DFT results

GFN1-xTB (tight binding) predicts that rock-salt VN (space group Fm-3m) has a volume of 8 Å3/atom. Experiment gives it a volume of 8.79 Å³/atom (diffraction).
EAM (force field) predicts that eta2-AlCu has a volume of 13 Å3/atom. Experimentally, it has a volume of 14.03 Å³/atom (diffraction).
PET-MAD-S 1.6 (machine-learned potential) gives ordered Ga0.2Al0.8P (space group I-4m2) ((001) biaxial strain, ε = -0.5%) a volume of 20 Å3/atom.
rev-vdW-DF2 gives ordered In0.5Ga0.5Se (space group R3m) (+4.5% uniaxial deformation along [1-100]) a volume of 28 Å3/atom.
PET-MAD-S 1.6 (machine-learned potential) gives TiTa2NbAl12 (space group Pmmm) a volume of 16 Å3/atom.
DFT-r2SCAN gives CO2 (space group P6422) a volume of 8 Å3/atom. In experiments on CO2 (Pa-3), the volume is 14.82 Å³/atom (150 K, diffraction).
DFT-PBEsol gives ordered In0.75Ga0.25Sb (space group P-43m) a volume of 33 Å3/atom.
MACE-MPA-0 (machine-learned potential) gives Ni3ISn2N (space group R3m) (-1.5% uniaxial deformation along [1-100]) a volume of 17 Å3/atom.
SevenNet-l3i5 (machine-learned potential) predicts that LuGa2AlO6 (space group R3) (ordered, space group R3, 54% unlike pairs) has a volume of 11 Å3/atom.
MACE-MPA-0 (machine-learned potential) gives RuNiSi2 (space group P21) (-3% uniaxial strain along [001]) a volume of 12 Å3/atom.
MACE-MPA-0 (machine-learned potential) predicts that Ti2TaVS8 (space group Cmm2) ((100) biaxial strain, ε = +1.5%) has a volume of 20 Å3/atom.
DFT-PBEsol gives In2Ga3PAs4 (space group R3m) (at 2 GPa) a volume of 24 Å3/atom.
DFT-PBE gives MnP-type PdSi (space group Pnma) a volume of 15 Å3/atom. When it is measured, the volume is 14.65 Å³/atom (diffraction).
PET-OMAD-S (machine-learned potential) gives ordered Al0.5In0.5Sb (space group P-4m2) (-0.75% uniaxial deformation along [001]) a volume of 32 Å3/atom.
WC predicts that B2 AuZn (space group Pm-3m) has a volume of 15 Å3/atom. In the lab, it shows a volume of 16.23 Å³/atom (diffraction).
PET-OMat-S (machine-learned potential) predicts that InGaP2 (space group P3m1) has a volume of 24 Å3/atom.
DFT-r2SCAN predicts that CaO has a volume of 14 Å3/atom. When it is measured, the volume is 13.94 Å³/atom (298 K, diffraction).
PET-MAD-S 1.6 (machine-learned potential) gives AuCuSn2 (space group P-3m1) a volume of 21 Å3/atom.
PBE+D3(BJ) predicts that PbCdSSe (space group P-6m2) (at 6 GPa) has a volume of 28 Å3/atom.
DFT-PBE gives PtSe (space group Fm-3m) a volume of 19 Å3/atom.
DFT-r2SCAN predicts that HfNb7C2N6 (space group Pmm2) ((100) biaxial strain, ε = -3.6%) has a volume of 10 Å3/atom.
MACE-MPA-0 (machine-learned potential) predicts that NaLaHf2O6 (space group I-42m) has a volume of 13 Å3/atom.
PET-MAD-S 1.6+D3(BJ) (machine-learned potential) predicts that ordered AlSe0.5S0.5 (space group P3m1) (ordered, space group P3m1, 33% unlike pairs) has a volume of 23 Å3/atom.
DFT (LDA) predicts that LaSrAlTiO6 (space group F-43m) has a volume of 11 Å3/atom.